SG4 predicts that AlTi in C2/m has a mean density of states in a window of roughly ±0.2 eV centred on E_F of 1.009 states/eV per atom.

PBEsol predicts that NbO2 in Fm-3m has a B_0 of 286 GPa. When NbO2 (tetragonal, I41/a) is measured, the bulk modulus is 235.42 GPa (296 K, adiabatic, Hill average from single-crystal constants, ultrasonic pulse).

PBEsol gives CsSn2Br5 in I4/mcm (+3% uniaxial strain along [110]) a cell volume per atom of 33.6 Å^3/atom. In the lab, unstrained CsSn2Br5 (I4/mcm) shows a volume of 34.36 Å³/atom (diffraction).

WC gives CoFe5Rh2 in I4/mmm (-2.25% biaxial strain parallel to (001)) a theoretical E_gap of 0.00 eV.

r²SCAN predicts that Pt2Ta in Fd-3m (fixed TaCo2 cell) has a B_0 of 786 GPa.

PBEsol predicts that Cl4FFeK2 in P4/mmm (remark: not the ground state) has a magnetization M of 0.62 μ_B/atom.

HSE06 predicts that AsLiMgO4 in I-4 has an enthalpy of formation of -2.06 eV atom⁻¹.

LDA predicts that B2 MnNi in Pm-3m has a mean density of states in a window of roughly ±0.2 eV centred on E_F of 0.975 states/eV per atom, an average Fermi velocity of 2.984 10⁵ m/s, a near-E_F spin polarization of -40.38 %, a highest spin moment of any atom of 3.273 Bohr magnetons, a MCA energy (positive for easy-axis anisotropy) of 0.000 meV/atom and a magneto-crystalline anisotropy energy (MAE) per volume (positive values favour an easy axis) of 0.000 MJ/m³.

LDA gives AlB5N5As in P-6m2 (on the lattice of AlB5N5P) a mean density of states in a window of roughly ±0.4 eV centred on E_F of 0.048 states/eV per atom.

TM predicts that F6InTl in R-3 (remark: doubtful: it includes the strain energy of another functional's geometry) has an enthalpy of formation of -2.24 eV atom⁻¹.

LAK predicts that CdO4Zn3 in Cm (fixed MgZn3O4 cell) has a hole eff. mass (directional harmonic avg.) of 0.587 m_0.

rSCAN predicts that Cd3SnTe4 in Pm-3m (+2.25% [110]/[001] shear strain) has a mean density of states in a window of roughly ±0.2 eV centred on E_F of 0.177 states/eV per atom, a strain energy of 0.967 meV/atom and a stress in shear of 0.478 GPa.

rMS-RPBEl predicts that ScPt5As in P4/mmm (on the lattice of ScPt5P) has a mean density of states in a window of roughly ±0.2 eV centred on E_F of 0.192 states/eV per atom.

AM05 predicts that Al3FeIr2 in P4/mmm has an enthalpy of formation of -0.75 eV atom⁻¹.

MACE-MPA-0 (machine-learned potential) predicts that Ga3In5P8 in C2/m has a G_H of 41.97 GPa, a VRH-averaged elastic modulus E of 108.7 GPa, a VRH Poisson's ratio of 0.295, a polycrystalline longitudinal sound velocity of 5.115 km s⁻¹, a v_t (polycrystal) of 2.758 km s⁻¹ and a Debye temperature Θ_D from the average sound velocity of 341.1 K.

EAM (force field) gives Fe2Ni5Pd5 in Pmm2 (Pmm2-ordered, unlike-pair fraction 67%) a cell volume per atom of 12.9 Å^3/atom.

HSE06 gives Cs2Ca2H2Cl3F in Cmcm a ΔE relative to the Fmmm configuration of -1.922 meV/atom.

LDA predicts that As4Ga5P in Imm2 has a theoretical E_g^dir of 0.472 eV. As measured, GaP0.2As0.8 (alloy, F-43m) has a band gap of 1.67 eV (polycrystal, 1e+17 carriers per cm³, 300 K, direct, electroreflectance).

r²SCAN gives AsHf6P3Sc2 in Amm2 (fixed Sc2Ti6AsP3 cell) a mean density of states in a window of roughly ±0.4 eV centred on E_F of 0.491 states/eV per atom.

PBEsol predicts that InPd6V in P4/mmm has an enthalpy of formation of -0.39 eV atom⁻¹.

r²SCAN predicts that Mn3Pt in P-4m2 ((100)-plane biaxial strain: +4.5%, cell clamped out of plane) has a magnetization M of 0.00 μ_B/atom.

rev-vdW-DF2 gives Cl2CrF in Immm (-1% biaxial strain parallel to (001)) a hole eff. mass (directional harmonic avg.) of 3.289 m_0, a highest spin moment of any atom of 2.815 Bohr magnetons, a strain energy of 2.281 meV/atom and a mean in-plane stress (negative in compression) of -1.759 GPa.

r²SCAN predicts that GaIn4N5 in I-4m2 has a cell volume per atom of 14.7 Å^3/atom.

HSE06 gives RbLiCdSe2 in I-4m2 (remark: doubtful: it includes the strain energy of another functional's geometry) an enthalpy of formation of -1.15 eV atom⁻¹.

MACE-MPA-0 (machine-learned potential) predicts that Sr3NiO4 in Pm-3m (remark: not the ground state) has a lowest optical phonon frequency at Γ (imaginary shown as negative) of -230.1 cm^-1.

MS2 gives a nanosheet of HfS2 an EA of 5.12 eV.

r²SCAN gives C5Cl3MnO5Sn in P21/c (+2% biaxial strain parallel to (001)) (remark: doubtful) a hole eff. mass (directional harmonic avg.) of 8.235 m_0.

rSCAN predicts that LiNaRaSe4Sn in I-4 (-2.4% biaxial strain parallel to (001)) has a theoretical E_gap of 2.39 eV.

TM gives Se6Ti2W in P-31m an optical reflectivity at a wavelength of 589 nm of 50.99 %, a 589 nm refractive index of 2.948, an extinction coefficient at 589 nm of 2.911, a 193 nm refractive index of 1.516 and an extinction coefficient at 193 nm of 1.324.

PET-OMAD-S (machine-learned potential) gives Be3CdCu3S7 in R3m a B_0 of 84 GPa.

MS-B86bl gives CoFe10Ni in P-1 a mean density of states in a window of roughly ±0.4 eV centred on E_F of 0.613 states/eV per atom, a near-E_F spin polarization of -31.54 % and a highest spin moment of any atom of 2.678 Bohr magnetons.

HSE06 gives CdF6GaIn in P312 (remark: doubtful: it includes the strain energy of another functional's geometry) an enthalpy of formation of -2.39 eV atom⁻¹.